Simulation summary

With r2SCAN, we obtain for Bi1 In1 O6 Sr2 (space group No. 14) (at 600 K) a grain-interior phonon thermal conductivity parallel to a at 100 nm grain size of 1.7 W/(m K), a lattice thermal conductivity along the b axis within a single 100 nm grain of 1.6 W/(m K) and a lattice thermal conductivity along the c axis within a single 100 nm grain of 1.7 W/(m K).

With r2SCAN+rVV10, we obtain for Cs1 La1 Te3 Zn1 (space group No. 63) a volume of 38.2 Å³/atom. In the lab, Cs1 La1 Te3 Zn1 (Cmcm) shows a volume of 37.97 Å³/atom (153 K, diffraction).